Calculated properties

| Formula | Symmetry | System | Functional | Remark | Result | experiment |
|---|---|---|---|---|---|---|
| Sc4SeTe5 | Cm | sheet, 1 layer | rVV10 | - | formation energy -1.03 eV/atom | - |
| PtCuAl4 | R-3m | - | PET-OMAD-S (machine-learned potential) | - | arithmetic mean of the Voigt and Reuss shear moduli 43.59 GPa; Hill Young's modulus E_H 115.1 GPa; stiffness matrix element C11 165.1 GPa; stiffness matrix element C12 76.06 GPa; stiffness matrix element C13 74.26 GPa; stiffness matrix element C33 184.9 GPa | - |
| α-SnS | Pnma | (010) surface, 4.0 Å film | HSE06@PBE | - | computed minimum direct energy gap 1.983 eV | bulk SnS (alpha-SnS, orthorhombic Pnma): smallest direct gap = 1.3 eV (single crystal, 300 K, spectroscopic ellipsometry) |
| (11-20)-oriented ilmenite-type lithium tantalate surface | R-3, rhombohedral | film thickness 10.5 Å | AM05 | - | surface energy per unit area 1.09 J/m^2 | - |
| (1 0 0)-oriented tetragonal rutile vanadium dioxide surface | - | film thickness 9.1 Å | DFT (LDA) | doubtful | density of states N(E) averaged over approximately E_F ± 0.2 eV 0.669 states/eV per atom | - |
| ordered Ge0.25Si0.75 | Amm2, orthorhombic | neutral silicon interstitial, biaxially strained by +0.75% in the (11-20) plane, supercell of 32 atoms, germanium-rich | DFT-PBEsol | doubtful | E_f 2.47 eV | - |
| CdHgSTe | R3m | (11-20) surface, 6.7 Å film | HSE06+D3(BJ)-ATM | - | computed minimum direct energy gap 1.722 eV | - |
| B2PN | P-4m2, tetragonal | - | PBE0 | - | computed width of the largest electronic gap close to E_F 2.108 eV; computed energy gap between occupied and unoccupied states 2.108 eV | - |
| ordered NbWSe2.5Te1.5 | P3m1, trigonal | neutral niobium on the tungsten site (site 2 of 2), 36-atom supercell, referenced to the pure elements | PET-MAD-S 1.6 (machine-learned potential) | doubtful: it includes the strain energy of another functional's geometry | E_f -1.46 eV | - |
| (1 0 0)-oriented Ni2InSb surface | Pmn2_1, orthorhombic | film thickness 5.8 Å | PET-OMat-S (machine-learned potential) | - | surface energy per unit area 1.05 J/m^2 | - |
| (1 0 0)-oriented InGa2As3 surface | Imm2, orthorhombic | film thickness 8.2 Å | DFT-PBEsol | - | surface energy per unit area 0.61 J/m^2 | - |
| (10-10)-oriented LiCd surface | R-3m, rhombohedral | film thickness 5.2 Å | DFT-PBEsol | - | nearest-neighbor distance averaged over all atoms 2.807 Å; slab thickness d between the centres of the outermost atoms 4.212 Å; minimum interatomic distance 2.727 Å | - |
| Ge2Sn | P-3m1 | (11-20) surface, 8.4 Å film, hydrogen-capped | PET-OMAD-S (machine-learned potential) | - | E_surf with the bulk solid and H2 molecules as reference states 0.352 J/m^2 | - |
| CuRh | P4/mmm, tetragonal | - | DFT-PBEsol | - | mixing enthalpy (reference states: Rh and Cu, both in space group Fm-3m) 168.3 meV atom⁻¹ | - |
| (11-20)-oriented ScCdInO4 surface | R3m, rhombohedral | film thickness 7.0 Å | DFT-PBE | - | ionization energy 5.63 eV | - |
| (11-20)-oriented NbZrN2 surface | P-6m2, hexagonal | film thickness 4.6 Å | DFT-PBEsol | - | surface energy per unit area 2.68 J/m^2 | - |